## SnBrI [P3m1, trigonal]
optB88-vdW results
elastic constant C33: 19.85 GPa
elastic constant C44: 7.62 GPa

## HfVS4 [Pc, monoclinic]
DFT-PBE results
density: 5.242 g/cm³
mean distance to the nearest neighbour: 2.413 Å
lattice constant a: 6.013 Å
lattice constant b: 6.086 Å
lattice constant c: 6.290 Å
β of the conventional cell: 100.1 °

## orthorhombic magnesium metasilicate perovskite
DFT-r2SCAN results
volume: 8.1 Å³/atom
experiment: volume 8.12 Å³/atom (diffraction)

## AuCu3O8 [Amm2, orthorhombic], under 8 GPa
PBEsol+D3(BJ) results
density of states within about 0.4 eV of the Fermi level: 0.567 states/eV per atom

## AuScO2 [P4mm]
PBE+D3(BJ) results
volume: 13.7 Å³/atom

## Pb3MgSnS5 [I4mm, tetragonal], lattice parameters set to Pb3CdSnS5 values
HSEsol results
calculated band gap: 0.75 eV

## CdCu3O4 [Pm, monoclinic], (001) in-plane biaxial strain of +1.2%
DFT-PBEsol results
calculated band gap: 0.00 eV

## Ti2CoAl3 [Pmm2, orthorhombic]
DFT (LDA) results
density of states within about 0.4 eV of the Fermi level: 0.822 states/eV per atom
largest spin moment on one atom: 0.000 μB

## PbHg2I6 [R3m, rhombohedral]
PBE+D3(BJ) results
mean electron effective mass: 0.48 m_e

## wurtzite copper(I) chloride [P6_3mc, hexagonal]
DFT-PBE results
calculated band gap: 0.56 eV
experiment: CuCl (γ, cubic): band gap 3.4 eV (direct, at low temperature)

## α-PbO2-type SnO2 [Pbcn]
DFT-PBE results
shear modulus (Hill average): 78.18 GPa
Young's modulus (Hill average): 203.0 GPa
energy relative to the rutile structure: 18.04 meV/atom
experiment: SnO2 (P42/mnm): shear modulus 101.7 GPa, Young's modulus 263 GPa (298 K)

## PdAu [R-3m, rhombohedral], (0001) in-plane biaxial strain of -0.5%
SCAN results
density of states within about 0.2 eV of the Fermi level: 0.598 states/eV per atom
mean Fermi velocity: 5.511 10⁵ m/s